{"compound": "W6Ti", "space_group": "Fmmm", "method": "PET-OMAD-S (machine-learned potential)", "remark": "without LO-TO splitting", "top zone-centre optical mode [1/cm]": 243}
{"compound": "hexagonal close-packed yttrium", "method": "PET-OMAD-S (machine-learned potential)", "remark": "without LO-TO splitting", "top zone-centre optical mode [1/cm]": 122}
{"compound": "ZnSiSe3", "system": "sheet", "method": "DFT-PBEsol", "remark": "without LO-TO splitting", "top zone-centre optical mode [1/cm]": 425}
{"compound": "scandium monoarsenide", "space_group": "Fm-3m", "system": "using the ScSb cell parameters", "method": "PET-OMAD-S (machine-learned potential)", "remark": "without LO-TO splitting", "top zone-centre optical mode [1/cm]": 140}
{"compound": "SnSi7", "space_group": "P-43m", "system": "under biaxial strain of +1% in the (001) plane", "method": "MACE-MPA-0 (machine-learned potential)", "remark": "without LO-TO splitting", "top zone-centre optical mode [1/cm]": 415}
{"compound": "iron diboride", "space_group": "Pnma", "method": "PET-OMat-S+D3(BJ) (machine-learned potential)", "remark": "without LO-TO splitting", "top zone-centre optical mode [1/cm]": 964}
{"compound": "TaTiB2", "space_group": "R-3m", "method": "MACE-MPA-0 (machine-learned potential)", "remark": "without LO-TO splitting", "top zone-centre optical mode [1/cm]": 625}
{"compound": "AgGaSn2O6", "space_group": "R3", "method": "SevenNet-0 (machine-learned potential)", "remark": "without LO-TO splitting", "top zone-centre optical mode [1/cm]": 632}
{"compound": "Ni8CoFe3", "space_group": "P2/m", "method": "EAM (force field)", "remark": "without LO-TO splitting", "top zone-centre optical mode [1/cm]": 311}
{"compound": "GeSc2Se2Te2", "space_group": "Imm2", "method": "PET-OMAD-S (machine-learned potential)", "remark": "without LO-TO splitting", "top zone-centre optical mode [1/cm]": 238}
{"compound": "PdCo2Si6", "space_group": "P-3m1", "method": "PET-OMat-S (machine-learned potential)", "remark": "without LO-TO splitting", "top zone-centre optical mode [1/cm]": 367}
{"compound": "MgH2TeO5", "space_group": "C2/c", "method": "DFT-r2SCAN", "remark": "without LO-TO splitting", "top zone-centre optical mode [1/cm]": 3336}
{"compound": "vacancy-ordered double perovskite dicesium tin hexaiodide", "system": "under biaxial strain of -2% in the (001) plane", "method": "WC", "remark": "without LO-TO splitting", "top zone-centre optical mode [1/cm]": 165}
{"compound": "GeBiSbTe4", "system": "two-dimensional crystal", "method": "PET-OMAD-S (machine-learned potential)", "remark": "without LO-TO splitting", "top zone-centre optical mode [1/cm]": 176}
{"compound": "indium monophosphide", "system": "under uniaxial strain of -2% in the [110] direction", "method": "GFN1-xTB (tight binding)", "remark": "without LO-TO splitting", "top zone-centre optical mode [1/cm]": 338, "measured": "unstrained InP (zinc blende (B3), F-43m): highest zone-centre phonon 306.9 cm⁻¹ (confocal micro-Raman)"}
{"compound": "BiAgCs2Sb2", "space_group": "P-4m2", "method": "RPBE", "remark": "without LO-TO splitting", "top zone-centre optical mode [1/cm]": 112}